DFT results

Within optB88-vdW, PbBrI (space group R3m) (-1.2% biaxial strain in the (0001) plane) is found to have a V/N of 40.0 Å3/atom.
Within PBEsol, Li2Ga (space group No. 63) (+0.5% biaxial strain in the (010) plane) is found to have a density of electronic states g(E) within roughly 0.2 eV on either side of the Fermi level of 0.243 states/eV per atom, an elastic strain energy of 0.125 meV atom⁻¹ and a mean in-plane normal stress in the tension-positive convention of 0.285 GPa.
In4PAsSb2 (space group R3m) (-0.5% biaxial strain in the (0001) plane) was studied in PBE, where its unit-cell edge length a equals 4.471 angstrom, its length of lattice vector c equals 44.29 angstrom, its density equals 5.255 g/cm³, its average nearest-neighbour interatomic distance equals 2.690 angstrom, its smallest first-neighbour distance of phosphorus equals 2.583 angstrom and its maximum distance from P to its first-shell neighbors equals 2.687 angstrom.
In experiments on BiScO3 (C2), the volume is 13.73 Å³/atom (diffraction). BiScO3 (space group No. 160) was studied in PBEsol, where its V/N equals 14.5 Å3/atom.